{"compound": "indium(III) antimonide", "space_group": "Cmcm", "system": "(010) in-plane biaxial strain of +3.6%", "method": "DFT-HSE06", "V/N [Å³/atom]": 29.4, "expt.": "unstrained InSb (F-43m): volume = 34.12 Å³/atom (diffraction)"}
{"compound": "ordered NaBa0.5Sr0.5P", "space_group": "P-4m2", "method": "N12", "V/N [Å³/atom]": 29.7}
{"compound": "HfRb2Cl4Br2", "space_group": "I4/mmm", "method": "r2SCAN0", "V/N [Å³/atom]": 30.7}
{"compound": "PNO", "space_group": "Cc", "method": "DFT-PBEsol", "V/N [Å³/atom]": 12.7}
{"compound": "Cd4Hg2S4TeSe", "space_group": "P1", "method": "MACE-MPA-0 (machine-learned potential)", "V/N [Å³/atom]": 28.7}
{"compound": "Hf2Ge", "space_group": "I4/mcm", "system": "+3% uniaxial strain along [100]", "method": "MS0", "V/N [Å³/atom]": 19.1}
{"compound": "copper(I) tetracyanoborate", "space_group": "P-43m", "system": "(001) in-plane biaxial strain of -0.8%", "method": "r2SCAN+D4", "V/N [Å³/atom]": 15.5}
{"compound": "AlGa5InSb7", "space_group": "R3m", "method": "GAM", "V/N [Å³/atom]": 32.4}
{"compound": "Sn3Se4TeS", "space_group": "Cm", "method": "r2SCAN+rVV10+SOC", "V/N [Å³/atom]": 27.0}
{"compound": "Sn3Si5GeC3", "space_group": "Cm", "system": "(001) in-plane biaxial strain of +1.5%", "method": "vdW-DF2", "V/N [Å³/atom]": 20.4}
{"compound": "YCuOSe", "space_group": "P4/nmm", "method": "MS-PBEl", "V/N [Å³/atom]": 16.5}
{"compound": "Ga2NiPtCa", "space_group": "I-4m2", "method": "DFT-HSE06", "V/N [Å³/atom]": 17.6}
{"compound": "GaZnTi6", "space_group": "Pm-3", "method": "SCAN", "V/N [Å³/atom]": 15.8}
{"compound": "InSrNaF6", "space_group": "P312", "system": "at 2.5 gigapascals", "method": "rMS-RPBEl", "V/N [Å³/atom]": 16.3}
{"compound": "BeZn3Se4", "space_group": "R3m", "method": "PET-MAD-S 1.6+D3(BJ) (machine-learned potential)", "V/N [Å³/atom]": 21.0}
{"compound": "NiRhRuTa", "space_group": "Pmmm", "method": "MACE-MPA-0 (machine-learned potential)", "V/N [Å³/atom]": 14.1}